| Compound | Space group | System | Method | Result | expt. |
|---|---|---|---|---|---|
| TlMgInCl6 | P312, No. 149 | - | r2SCAN | a-axis length 6.544 Å; lattice constant c 7.114 Å; density ρ 3.501 g/cc; average nearest-neighbor distance 2.594 Å | - |
| Pd6GeSi2 | P-62m, No. 189 | - | PBEsol | mean density of states in a window of roughly ±0.2 eV centred on E_F 0.198 states/eV per atom; G_VRH 47.58 GPa; Hill-averaged Young's modulus 131.9 GPa; C11 250.6 GPa; C12 175.6 GPa; C13 180.7 GPa | - |
| Al2LaPtGa | I4mm | - | PBEsol | formation energy -0.9 eV per atom | - |
| PdP2 | C2/c, No. 15 | uniaxial strain ∥ [001]: -2.4%, transverse dimensions constant | evGW0@r2SCAN | calculated smallest direct gap 0.969 eV | - |
| BaMgAgGe2 | I-4m2 | - | r2SCAN | room-temperature resistivity 18 micro-ohm cm | - |
| B2S3 | Cmc21, No. 36 | ε_[100] = +1%, uniaxial | HSE06 | calculated energy gap 3.1 eV | unstrained B2S3 (phase not stated): band gap 3.7 eV |
| LuAgO | P4/nmm | - | AM05 | mean density of states in a window of roughly ±0.2 eV centred on E_F 0.175 states/eV per atom | - |
| GaSbSe4 | P-42c, No. 112 | - | optB88-vdW | lowest zone-center optical phonon frequency (negative if imaginary) 23.32 1/cm | - |
| Ta2Ru | I4/mmm, No. 139 | - | MS0 | mean density of states in a window of roughly ±0.2 eV centred on E_F 0.830 states/eV per atom; avg. Fermi velocity v_F 4.066 10⁵ m/s | - |
| AlCoF6 | R-3, No. 148 | - | HSE06 | maximum atom-resolved spin moment 3.357 Bohr magnetons | - |
| TiNb2CN2 | Amm2, No. 38 | - | PET-OMat-S (machine-learned potential) | lowest zone-center optical phonon frequency (negative if imaginary) 206.3 1/cm | - |
| SiO2 | P6322, No. 182 | under +2.25% shear between [11-20] and [1-100] | non-SCC DFTB (tight binding) | elastic strain energy 0.860 meV per atom; τ 0.895 GPa | - |
| Nb3SeS5 | R3 | - | rVV10 | mean density of states in a window of roughly ±0.2 eV centred on E_F 0.649 states/eV per atom | - |
| Lu2AlSi2 | Immm, No. 71 | - | MACE-MPA-0 (machine-learned potential) | average volume per atom 19 Å3/atom | volume 19.07 Å³/atom (diffraction) |
| Ba2ScAgO4 | P4/mmm, No. 123 | - | r2SCAN | average volume per atom 18 Å3/atom | - |
| ordered Zn0.25Cd0.75Se0.5Te0.5 | Cmm2, No. 35 | - | r2SCAN | average volume per atom 30 Å3/atom | - |
| HfZrMoN2 | R3m, No. 160 | - | r2SCAN | c-axis resistivity–mean free path product 11.32 10⁻¹⁶ Ω m² | - |
| Pd4S | P-421c, No. 114 | - | PET-MAD-S 1.6 (machine-learned potential) | average volume per atom 15 Å3/atom | - |
| MgTlBiCl6 | P312, No. 149 | - | HSE06 | calculated smallest direct gap 4.584 eV | - |
| GeBi2Te4 | R-3m, No. 166 | using the SnBi2Te4 cell parameters | DD-r2SCANH | calculated energy gap 1.0 eV | unstrained GeBi2Te4 (R-3m): band gap 0.23 eV |
| Ir2CuGa | Fm-3m, No. 225 | - | PET-OMat-S (machine-learned potential) | bulk modulus 227 GPa | - |
| TaW3 | Immm, No. 71 | - | mBEEF | mean density of states in a window of roughly ±0.2 eV centred on E_F 0.356 states/eV per atom; avg. Fermi velocity v_F 8.301 10⁵ m/s | - |
| V3Zn4 | P6/mmm, No. 191 | - | LDA | formation energy 0.1 eV per atom | - |
| RbNaPtC2 | P3m1, No. 156 | - | r2SCAN | largest normal-mode wavenumber at the simulation cell's Brillouin-zone center 1835 1/cm | - |